First-principles data

Task: estimate the GGA-PBEsol result for trigonal TiMoSi2C4 (P3m1) (under an applied pressure of 12 GPa).
Answer: atomic volume 11.0 Å³ per atom

Q: What does GGA-PBEsol give for Ti4InGeN2 (P-6m2)?
A: The atomic volume is 13.2 Å³ per atom.

Task: estimate the optPBE-vdW result for cubic LuH2.
Answer: atomic volume 10.6 Å³ per atom
In experiments on LuH2 (Fm-3m), the volume is 10.62 Å³/atom (diffraction).

Q: What does r2SCAN+D3(BJ) give for tetragonal Ca2SeF2 (I4/mmm)?
A: The atomic volume is 17.2 Å³ per atom.

Q: What does LDA give for rhombohedral Li2ZrI6 (lithium zirconium iodide) (R-3)?
A: The atomic volume is 31.0 Å³ per atom.

Task: estimate the GGA-PBEsol result for hexagonal NaAgSe (sodium silver selenide) (P63/mmc).
Answer: atomic volume 21.9 Å³ per atom

Task: estimate the HISS result for SrCaY2Au4Zn4 (C2/m) (+2.4% biaxial strain in the (001) plane).
Answer: atomic volume 23.3 Å³ per atom

Q: What does LAK give for Mg4Te2SSe (Pmm2)?
A: The atomic volume is 29.2 Å³ per atom.

Q: What does r²SCAN give for Al3GaTe6 (P1)?
A: The atomic volume is 32.6 Å³ per atom.

Task: estimate the r2SCAN+rVV10 result for trigonal Sn2ZrS3Se3 (P3m1) (under an applied pressure of 1 GPa).
Answer: atomic volume 23.7 Å³ per atom

Q: What does vdW-DF3-opt1 give for tetragonal intermetallic TiNbGa6 (P4/mmm)?
A: The atomic volume is 15.4 Å³ per atom.

Task: estimate the r²SCAN result for cubic Cs2NaRhF6 (cesium sodium rhodium fluoride) (Fm-3m) ((001) in-plane biaxial strain of +3%).
Answer: atomic volume 17.2 Å³ per atom

Task: estimate the PET-OMat-S+D3(BJ) (machine-learned potential) result for tetragonal K2TlVSe4 (potassium thallium vanadium selenide) (I-42m) ([001] axis strained uniaxially by +1%).
Answer: atomic volume 29.5 Å³ per atom

Q: What does HISS give for W3Cr (Cmmm)?
A: The atomic volume is 14.7 Å³ per atom.

Q: What does MACE-MPA-0 (machine-learned potential) give for orthorhombic intermetallic HfZrPt2Ga4 (Amm2)?
A: The atomic volume is 16.9 Å³ per atom.

Task: estimate the HSE06 result for In5PSb4 (R3m) (-3% biaxial strain in the (0001) plane).
Answer: atomic volume 31.7 Å³ per atom

Q: What does PET-OMat-S (machine-learned potential) give for rhombohedral NaAgYInI6 (R3)?
A: The atomic volume is 41.0 Å³ per atom.

Q: What does r²SCAN give for rhombohedral intermetallic AgAuSn (R-3m)?
A: The atomic volume is 21.8 Å³ per atom.

Task: estimate the GGA-PBEsol result for hexagonal Mo4MgGeC2 (P-6m2).
Answer: atomic volume 13.6 Å³ per atom

Q: What does EAM (force field) give for bcc Ta ((111) in-plane biaxial strain of -0.5%)?
A: The atomic volume is 17.9 Å³ per atom.
In experiments on unstrained Ta (Im-3m), the volume is 18.01 Å³/atom (diffraction).

Task: estimate the GGA-PBEsol result for rhombohedral AuAgF6 (gold silver fluoride) (R-3).
Answer: atomic volume 16.8 Å³ per atom

Q: What does OFR2 give for SnSi4C (Imm2)?
A: The atomic volume is 18.4 Å³ per atom.

Task: estimate the GGA-PBEsol result for trigonal BaY2Se3 (barium yttrium selenide) (P-3m1).
Answer: atomic volume 26.1 Å³ per atom

Q: What does r2SCAN+rVV10+SOC give for orthorhombic Ta3Mn3Ir3Al2Tl (Imm2) ((001) in-plane biaxial strain of -2.25%)?
A: The atomic volume is 14.2 Å³ per atom.